We ran r2SCAN on LiCN (lithium cyanide) (space group Pnma) and found that its volume is 17.5 Å³ per atom. Experiment gives it a volume of 17.69 Å³/atom (diffraction).
We ran a learned potential, harmonic, on a structure that the potential relaxed and DFT didn't on La3AlO6 (space group Cmc21) and found that its lowest optical phonon at Γ (negative if imaginary) by a learned potential is 71 cm⁻¹, its highest phonon at Γ without the LO shift by a learned potential is 724 cm⁻¹, its lowest phonon among the waves that double the cell (negative if imaginary) by a learned potential is 51 cm⁻¹, its most imaginary phonon (negative, or 0 if there is none) by a learned potential is 0 cm⁻¹, its top of the phonon spectrum by a learned potential is 760 cm⁻¹ and its mean phonon frequency by a learned potential is 329 cm⁻¹.
When the (11-2) facet of Cu2CdSiSeS3 (space group Cm) is calculated with r2SCAN, the surface energy is 0.53 J/m².
We ran HSE06 on Mg2GaSbO6 (space group R3) and found that its calculated least direct gap is 4.61 eV.
We ran HSE06 on Bi3Al5O12 (space group Ia-3d) and found that its calculated band gap is 4.36 eV.
When NaInGeSe4 (space group I-4) is calculated with HSE06, the calculated band gap is 2.70 eV.
When CuGa3P2Se2 (space group Fmm2) is calculated with DD-r2SCANH with spin-orbit coupling, the excess of the least direct gap over the band gap by DD-r2SCANH is 0.35 eV.
When Au2V2O7 (space group P-1) is calculated with Boltzmann equation in r2SCAN+U, the mean width of the phonons, as a share of their frequency, at 300 K by the Boltzmann equation in r2SCAN+U is 13.32 %.